DFT results

r2SCAN+rVV10 predicts that ilmenite FeTiO3 [R-3] has a formation energy from the elements of -2.59 eV per atom. In the lab, it shows a formation enthalpy of -295.6 kcal/mol (ilmenite, 298 K).

r2SCAN gives Ba3Cl3EuO3 [R3, no. 146] a formation energy from the elements of -2.84 eV per atom.

r2SCAN+U+rVV10 predicts that Br6CsMnTi [P3m1, no. 156] has a formation energy from the elements of -1.51 eV per atom.

r2SCAN gives Al3C3CeMg3 [R-3m, no. 166] a formation energy from the elements of -0.20 eV per atom.

r2SCAN predicts that GdNi4As2 [P42/mnm] has a formation energy from the elements of -0.63 eV per atom.

r2SCAN gives AlOs2W [Fm-3m, no. 225] a formation energy from the elements of -0.18 eV per atom.

r2SCAN+rVV10 gives I2LaNSr [Ima2, no. 46] a formation energy from the elements of -1.75 eV per atom.

r2SCAN predicts that skutterudite rhodium triantimonide has a formation energy from the elements of -0.44 eV per atom. As measured, it has a formation enthalpy of -135.2 kJ/mol (powder, high-temperature direct synthesis calorimetry).

r2SCAN gives CuFePtRh [P4mm, no. 99] a formation energy from the elements of -0.21 eV per atom.

r2SCAN predicts that Ga2Hf3Os5 [R-3m, no. 166] has a formation energy from the elements of -0.43 eV per atom.

PBE predicts that CrHfO5Sc [Cc, no. 9] has a formation energy from the elements of -2.93 eV per atom.

PBE gives CoTa4 [P2_13, no. 198] a formation energy from the elements of -0.06 eV per atom.

vdW-DF3-opt2 gives SrI2 [P21/c] a formation energy from the elements of -1.74 eV per atom. Experiment gives SrI2 (SrI2 type) a formation enthalpy of -561 kJ/mol, or -1.94 eV/atom.

r2SCAN+U+rVV10 gives Tl3MoCl5 [Cmcm] a formation energy from the elements of -1.07 eV per atom.

r2SCANh gives AuLuO2 [P6_3/mmc, no. 194] a formation energy from the elements of -2.43 eV per atom.

rVV10 gives cinnabar HgTe [P3121] a formation energy from the elements of -0.06 eV per atom. In the lab, HgTe (F-43m) shows a formation enthalpy of -7.6 kcal/mol (298 K).

r2SCAN predicts that Al2GeTm5 [Fmmm, no. 69] has a formation energy from the elements of -0.52 eV per atom.

PBE gives C2Li [P6/mmm, no. 191] a formation energy from the elements of 0.18 eV per atom.

r2SCANh predicts that AlNaP2 [I-4m2, no. 119] has a formation energy from the elements of -0.36 eV per atom.

r2SCAN gives CrLi4N3 [Ibca, no. 73] a formation energy from the elements of -0.74 eV per atom.

r2SCAN+rVV10 predicts that Br6PbSn2 [C2/m, no. 12] has a formation energy from the elements of -0.89 eV per atom.

r2SCAN gives MnN4Ti3 [R-3m, no. 166] a formation energy from the elements of -1.58 eV per atom.

r2SCAN gives Co2Pd8Si [P4/mmm, no. 123] a formation energy from the elements of -0.17 eV per atom.

r2SCAN gives CdS2O7 (cadmium disulfate) [P2_1, no. 4] a formation energy from the elements of -1.41 eV per atom.